DFT results

With diffusion Monte Carlo on cohesion (with LDA's fixed nodes, against r²SCAN+rVV10), we obtain for PbCl2-type BaBr$_2$ a DMC correction to the cohesive energy of -0.05 eV/atom.
Calculations on BeFeB in Cmcm with DFT-r2SCAN yield an atomic volume of 8.0 Å3/atom.
Calculations on Ga$_3$Pd$_2$Ce in P6/mmm with r²SCAN+rVV10 yield a formation energy of -0.77 eV/atom.
Calculations on Zn$_{11}$Co$_2$ in I$\bar{4}$3m with DFT-r2SCAN yield a magnetic moment of 0.11 μ_B/atom.
With r²SCAN+rVV10, we obtain for SeS$_7$ in C2/c a calculated band gap E$_g$ of 2.02 eV.
With DFT-HSE06, we obtain for CaSr$_2$P$_4$ in Fdd2 a calculated smallest direct gap of 1.63 eV.
With DFT-HSE06, we obtain for MgZn4S5 in P3m1 a calculated smallest direct gap of 3.51 eV.
Calculations on bcc SF6 in Im-3m with r²SCAN+rVV10 yield a formation energy of -1.95 eV/atom.
Calculations on the (101) surface of Ga$_3$Mn in P4$_2$/mnm with DFT-r2SCAN yield a surface formation energy of 1.04 J m-2.
With r²SCAN+U, we obtain for SrCaFe4O7 in Cc a largest site-resolved magnetic moment of 3.71 Bohr magnetons, a net magnetization of 0.00 T and a min(E$_{non}$-FM) − E$_{FM}$ of -109 meV per magnetic atom.
Calculations on Fe$_6$Sr$_4$O$_{13}$ in Iba2 with DFT-HSE06 yield an atomic volume of 12.7 Å3/atom. In the lab, it shows a volume of 12.73 Å³/atom (diffraction).
Calculations on Zr$_3$Ge$_2$ in P4/mbm with DFT-r2SCAN yield a modulus of rigidity (G) of 85 GPa and a Young's modulus of 210 GPa.
With DFT-r2SCAN, we obtain for the (010) surface of Mg$_3$Te$_2$Se in Cc a surface formation energy of 0.42 J m-2.
Calculations on the (101) surface of V$_2$Ta$_2$C$_3$ in C2/m with DFT-r2SCAN yield an electron work function of 3.60 eV.
With DFT-r2SCAN, we obtain for the (01$\bar{1}$2) surface of In$_2$ZnY$_3$ in P$\bar{3}$m1 an electron work function of 3.46 eV.
With DFT (LDA), we obtain for AuScGe in P6$_3$mc a ρ$_{calc}$ of 9.85 g/cm3, an energy relative to the most stable decomposition products of -43 meV/atom and a N(E$_F$) of 0.21 per eV per atom.